Computed values

Crystal & Symmetry & Case & experiment & Method & Remark & Result \\
\hline
Gd3NCl6 & P-1 & at 300 K & - & DFT (r2SCAN) & - & median free path (heat carriers) 12 nm; median speed (heat carriers) 1.8 km/s; median lifetime (heat carriers) 5.6 ps \\
FeIn2Se4 & I-42m, tetragonal & at 600 K & - & r2SCAN+rVV10 & - & lattice thermal conductivity within one 100 nm grain (a) 1.7 W/(m K); lattice thermal conductivity within one 100 nm grain (b) 1.7 W/(m K); lattice thermal conductivity within one 100 nm grain (c) 1.6 W/(m K) \\
CrSbS & P213, cubic & - & - & DFT (r2SCAN) & - & mean phonon frequency (Cr) 215 cm-1; mean phonon frequency (Sb) 129 cm-1; mean phonon frequency (S) 253 cm-1 \\
RbK3Au2As2 & Pm, monoclinic & - & - & r2SCAN+rVV10 & - & highest phonon frequency 228 cm-1; highest longitudinal phonon frequency at gamma 228 cm-1; mean phonon frequency 101 cm-1; Debye temperature of the mean phonon frequency 194 K; widest phonon gap 8 cm-1; zero point energy 18.8 meV/atom \\
MgBeSn2As4 & I-4, tetragonal & - & - & r2SCAN+rVV10 and r2SCAN & - & largest longitudinal e 0.03 C/m²; largest longitudinal d 0.6 pC/N; largest shear d 2.0 pC/N; size of hydrostatic d 0.0 pC/N; largest longitudinal g 5.0 mV m/N; largest thickness coupling k2 0.0 % \\
Ti(SO4)2 & R3, rhombohedral & - & - & DFT (r2SCAN) & - & highest polar longitudinal frequency 1387 cm-1 \\
BaMgTe2O7 & Ama2, orthorhombic & electrons as charge carriers & - & r2SCAN + spin-orbit coupling & - & Seebeck coefficient at 900 K (doping 1e+18 per cm³) -679 μV/K; Seebeck coefficient at 900 K (doping 1e+19 per cm³) -481 μV/K; Seebeck coefficient at 900 K (doping 1e+20 per cm³) -282 μV/K; Seebeck coefficient at 900 K (doping 1e+21 per cm³) -88 μV/K \\
delafossite CuFeO2 & R-3m & - & highest zone-centre phonon 692 cm⁻¹ (delafossite 3R rhombohedral, single crystal, 300 K, polarized micro-Raman) & r2SCAN+U & without LO-TO splitting & top optical phonon 687 cm-1 \\
BaSnSi3O9 & P-6c2 & electrons & - & HSE06 + spin-orbit coupling & - & highest power factor over relaxation time (300 K) 3.0 ×10¹⁰ W/(m K² s); highest power factor over relaxation time (600 K) 8.0 ×10¹⁰ W/(m K² s); highest power factor over relaxation time (900 K) 15 ×10¹⁰ W/(m K² s) \\
spinel ZnIn2O4 & Fd-3m & - & - & DFT (r2SCAN) & - & electron Frohlich coupling 0.954; electron polaron binding 64 meV; electron polaron mass 0.26 m_e; mean longitudinal polar phonon 67 meV \\
NaSrP & P-62m, hexagonal & at 300 K & - & r2SCAN+rVV10 & - & frequency below which heat is carried (50%) 54 cm-1; frequency below which heat is carried (90%) 159 cm-1 \\
CaIr(BO3)2 & R-3, rhombohedral & at 600 K & - & DFT (r2SCAN) & - & frequency below which heat is carried in 100 nm grains (50%) 93 cm-1; frequency below which heat is carried in 100 nm grains (90%) 232 cm-1 \\
Sr2Nb5O9 & P4/mmm, tetragonal & - & - & DFT (r2SCAN) & has imaginary modes; without LO-TO splitting & top optical phonon 703 cm-1 \\
BaBiO2(NO3) & Cm, monoclinic & valence-band holes & - & HSE06 + spin-orbit coupling & - & highest power factor over relaxation time (300 K) 6.1 ×10¹⁰ W/(m K² s); highest power factor over relaxation time (600 K) 13 ×10¹⁰ W/(m K² s); highest power factor over relaxation time (900 K) 18 ×10¹⁰ W/(m K² s) \\
SmZrF7 & P21, monoclinic & - & - & DFT (r2SCAN) & - & mean on site force constant (Sm) 268 N/m; mean on site force constant (Zr) 474 N/m; mean on site force constant (F) 116 N/m \\
Al10Si2O19 & Pm, monoclinic & - & - & DFT (r2SCAN) & - & energy of formation -3.18 eV/atom \\